Simulation summary

alpha-LiAlO2 [R-3m] (-4.5% uniaxial strain along [0001], other dimensions held) was studied in PBEsol (remark: without LO-TO splitting), where its top optical phonon equals 724 cm-1.
CHfTi [R3m, #160] was studied in PBEsol (remark: without LO-TO splitting), where its top optical phonon equals 616 cm-1.
CNb [P-6m2, #187] was studied in PET-OMAD-S (machine-learned potential) (remark: without LO-TO splitting), where its top optical phonon equals 471 cm-1. As measured, CNb (Fm-3m) has a zone-centre TO phonon of 17 THz (zone-centre optical mode, TO and LO not distinguished).
Within PBE+D3(BJ), rock-salt CaSe (remark: without LO-TO splitting) is found to have a top optical phonon of 187 cm-1. As measured, it has a highest zone-centre phonon of 168 cm⁻¹ (single crystal, infrared reflection).